Calculated properties

Within r2SCAN, CoNi (P4/nmm, #129) (2 + 2 superlattice) is found to have a net magnetization of 1.26 Bohr magnetons per atom. As measured, Co0.5Ni0.5 (alloy, fcc, Fm-3m) has a saturation moment per atom of 1.173 μB (298 K).
Within v2-sregTM, Co<sub>6</sub>Al<sub>5</sub>Ge (Cmmm, #65) is found to have a net magnetization of 0.16 Bohr magnetons per atom.
Within MS-PBEl, TaCo (Pm-3m, #221) (remark: not the ground state) is found to have a net magnetization of 0.91 Bohr magnetons per atom.
VSnO<sub>4</sub> (Cmmm, #65) (1 + 1 superlattice) was studied in TASK, where its net magnetization equals 0.17 Bohr magnetons per atom.
Pd<sub>4</sub>NiCu<sub>3</sub> (P4/mmm, #123) was studied in r2SCAN, where its net magnetization equals 0.20 Bohr magnetons per atom.
CrFePt6 (P4/mmm, No. 123) (1 + 1 superlattice) was studied in PBEsol+SOC, where its net magnetization equals 0.88 Bohr magnetons per atom.
MgMnSe2 (P4/mmm) (1 + 1 superlattice) was studied in AM05 (remark: not the ground state), where its net magnetization equals 1.23 Bohr magnetons per atom.
Within AM05, Ti2AgAu (Pmm2) (1 + 1 superlattice) (remark: doubtful: the result may owe much to the strain of another method's geometry) is found to have a net magnetization of 0.30 Bohr magnetons per atom.
Within BEEF-vdW, Hf<sub>4</sub>V (C2/m, #12) is found to have a net magnetization of 0.36 Bohr magnetons per atom.
Within optB86b-vdW, Cr<sub>6</sub>CuPt (P-4m2, #115) (2 + 2 superlattice) is found to have a net magnetization of 0.06 Bohr magnetons per atom.
LiSmTeSe (R-3m) (2 + 2 superlattice) was studied in HSE06, where its net magnetization equals 1.25 Bohr magnetons per atom.
Within HSE06, FeCo2Si (Fm-3m) is found to have a net magnetization of 1.50 Bohr magnetons per atom. In the lab, it shows a saturation moment per atom of 1.5 μB (Heusler L2_1, low temperature magnetometry).
TaTiCo2 (Pmmm) (3 + 3 superlattice) was studied in r2SCAN, where its net magnetization equals 0.68 Bohr magnetons per atom.
CrFeCoRu (Pmm2) (2 + 2 superlattice) was studied in r2SCAN (remark: doubtful), where its net magnetization equals 0.64 Bohr magnetons per atom.
Within r2SCAN, MoWB2O8 (P-4) (1 + 1 superlattice) is found to have a net magnetization of 0.17 Bohr magnetons per atom.
CaCoAuSiGe (Imm2, #44) (1 + 1 superlattice) was studied in N12, where its net magnetization equals 0.20 Bohr magnetons per atom.
Within r2SCAN, CuAgAlFeS<sub>4</sub> (P2, #3) (2 + 2 superlattice) (remark: not the ground state) is found to have a net magnetization of 0.62 Bohr magnetons per atom.
Within BEEF-vdW, InCrFBrCl (Pmmm, #47) (1 + 1 superlattice) is found to have a net magnetization of 0.80 Bohr magnetons per atom.
MnMoCo<sub>2</sub>Ni<sub>4</sub> (P4/mmm, #123) (1 + 1 superlattice) was studied in LDA, where its net magnetization equals 0.54 Bohr magnetons per atom.
Within WC, VPt2Ga (P63/mmc) is found to have a net magnetization of 0.10 Bohr magnetons per atom.
ZrVTe4 (P-3m1) (1 + 1 superlattice) was studied in HSEsol, where its net magnetization equals 0.26 Bohr magnetons per atom.
Within PBEsol+SOC, MnNi<sub>2</sub>Pd<sub>2</sub>Cu<sub>3</sub> (P4mm, #99) (1 + 1 superlattice) is found to have a net magnetization of 0.48 Bohr magnetons per atom.
Within TASK, Fe3Al (Fm-3m) is found to have a net magnetization of 1.89 Bohr magnetons per atom. As measured, Fe3Al (Fm-3m) has a saturation moment per atom of 1.3 μB.
GdAl<sub>2</sub> (P6/mmm, #191) was studied in PBEsol, where its net magnetization equals 2.36 Bohr magnetons per atom. When GdAl2 (Fd-3m) is measured, the saturation moment per atom is 2.37 μB (printed per Gd atom).